Computed values

GGA-PBEsol run on orthorhombic bixbyite manganese sesquioxide (remark: in its own antiferromagnetic order) finished: total magnetic moment per atom = 0.00 Bohr magnetons per atom
PET-MAD, harmonic, on a structure that the potential relaxed and DFT didn't run on titanium mononitride (remark: without LO-TO splitting) finished: highest-frequency Γ mode without LO–TO splitting = 535 1/cm
HSE06, corrected for spin-orbit coupling run on Tl2TeI6 in P21/c, monoclinic finished: formation energy from the elements = -0.37 eV per atom
r2SCAN+rVV10 run on Gd-Pt compound GdPt2 in Fd-3m, cubic finished: total magnetic moment per atom = 2.38 Bohr magnetons per atom; vs measured: saturation moment per atom 2.26 μB
BEEF-vdW run on zircon-type holmium orthophosphate finished: G_iso = 62.9 GPa, Young's modulus of a randomly oriented polycrystal = 163 GPa, ν_iso = 0.298, elastic stiffness c11 = 248 GPa, elastic stiffness c12 = 25.4 GPa, elastic stiffness c13 = 89.8 GPa; vs measured: Young's modulus 170 GPa (polycrystal, 98% dense), Poisson's ratio 0.299 (polycrystal, 98% dense)
PBE+D3 run on LiBaB9O15 in R-3c, rhombohedral finished: volume per atom = 11.6 Å3/atom; vs measured: volume 11.37 Å³/atom (293 K, diffraction)
PBE+D3 run on Ce-Al compound Ce3Al in P63/mmc, hexagonal finished: formation energy from the elements = -0.12 eV per atom; vs measured: formation enthalpy -110 kJ/mol (give or take 0.02, at 300 K, by direct isoperibol calorimetry)
GGA-PBE run on scandium silicide Sc5Si3 in P63/mcm, hexagonal finished: formation energy from the elements = -0.77 eV per atom; vs measured: formation enthalpy -719.1 kJ/mol, or -0.9316 eV/atom (solute-solvent drop calorimetry at 1473 K)
r2SCANh run on Pt in Fm-3m finished: spin magnetic moment of Pt = 0.56 μ_B
vdW-DF-cx run on AlO(OH) in Pmn21 finished: a-axis lattice constant = 2.847 Å, b = 4.219 Å, unit-cell edge length c = 4.725 Å; vs measured: a = 2.832, b = 4.224, c = 4.713 Å (diffraction, on the paper's own axes)
BLYP run on BaGa2Ge2O8 in P21/c, monoclinic (remark: of the electrons alone, at long wavelengths) finished: index of refraction = 1.74, birefringence magnitude = 0.0275
HSEsol run on C14 Laves phase NbFe2 in P63/mmc, hexagonal finished: formation energy from the elements = 0.04 eV per atom; vs measured: formation enthalpy -14.7 kcal/mol (298 K)
HSE06+D3 run on green phase Gd211 finished: formation energy from the elements = -2.86 eV per atom
HSE run on α-beryllium bromide finished: calculated Eg^dir = 6.51 eV
HSE run on β-lithium gallium oxide finished: formation energy from the elements = -2.10 eV per atom
vdW-DF3-opt2 run on YbTe in Fm-3m (remark: the same as without the splitting, since it is a metal in vdW-DF3-opt2) finished: highest Γ-point phonon frequency including LO-TO splitting = 121 1/cm; vs measured: zone-centre LO phonon 145 cm⁻¹ (IR)
GGA-PBE run on B3 magnesium sulphide finished: formation energy from the elements = -1.42 eV per atom; vs measured: MgS (Fm-3m): formation enthalpy -346 kJ/mol (298.15 K)
r2SCANh, Reuss's bound, as under hydrostatic pressure run on lead bismuth sulfide PbBi2S4 in Pnma, orthorhombic (remark: it relaxed far from the starting structure) finished: K0 = 26 GPa; vs measured: bulk modulus 51 GPa (galenobismutite, single crystal, third-order Birch-Murnaghan fit to 20.9 GPa, X-ray diffraction under pressure)
r²SCAN run on tetragonal iron(II) telluride in P4/nmm, tetragonal finished: volume per atom = 26.7 Å3/atom; vs measured: FeTe (P63/mmc): volume 17.67 Å³/atom (diffraction)
HSEsol run on beta-strontium cyanamide in R-3m, rhombohedral finished: formation energy from the elements = -0.91 eV per atom; vs measured: SrCN2 (phase not stated): formation enthalpy -72.5 kcal/mol (298 K)
RPBE run on pyrite-type osmium disulfide in Pa-3, cubic finished: formation energy from the elements = -0.23 eV per atom; vs measured: formation enthalpy -145 kJ/mol (cubic, 298 K)
r2SCAN+D3 run on C40 niobium disilicide in P6222, hexagonal finished: a-axis lattice constant = 4.766 Å, unit-cell edge length c = 6.551 Å; vs measured: a = 4.795 Å (hexagonal)
r²SCAN run on iron orthotitanate in Imma, orthorhombic finished: cohesive energy = 5.77 eV per atom
DFT-LDA run on orthorhombic lithium indium sulfide finished: formation energy from the elements = -0.97 eV per atom
SCAN run on lead germanate in P3, trigonal finished: a-axis lattice constant = 10.258 Å, unit-cell edge length c = 10.699 Å; vs measured: a = 10.229, c = 10.663 Å (298 K, diffraction)
BLYP run on zirconium silicon sulfide in P4/nmm, tetragonal finished: a-axis lattice constant = 3.613 Å, unit-cell edge length c = 8.308 Å; vs measured: a = 3.544, c = 8.055 Å (diffraction)
vdW-DF2 run on CsNO3 in P31 finished: formation energy from the elements = -1.05 eV per atom; vs measured: formation enthalpy -494.2 kJ/mol (II, 298 K)
LAK run on dicalcium magnesium disilicate in P-421m, tetragonal finished: K0 = 101 GPa; vs measured: bulk modulus 99 GPa (powder, synchrotron X-ray diffraction below about 1.7 GPa)
revPBE run on FeB-type manganese monoboride finished: a-axis lattice constant = 5.480 Å, b = 2.993 Å, unit-cell edge length c = 4.133 Å; vs measured: a = 5.56, b = 2.977, c = 4.145 Å (diffraction, on the paper's own axes)
GGA-PBE run on strontium nitrate in Pa-3, cubic finished: K0 = 29 GPa; vs measured: bulk modulus 33.66 GPa (293 K, from ultrasonic elastic constants)
RPA run on thorium(IV) nitride in R-3m, rhombohedral, with r2SCAN cell and atomic positions finished: formation energy from the elements = -1.55 eV per atom; vs measured: formation enthalpy -310 kcal/mol (298 K)
rev-vdW-DF2 run on hcp gadolinium metal in P63/mmc, hexagonal (remark: in its own antiferromagnetic order) finished: total magnetic moment per atom = 0.00 Bohr magnetons per atom; vs measured: saturation moment per atom 7.63 μB (hcp)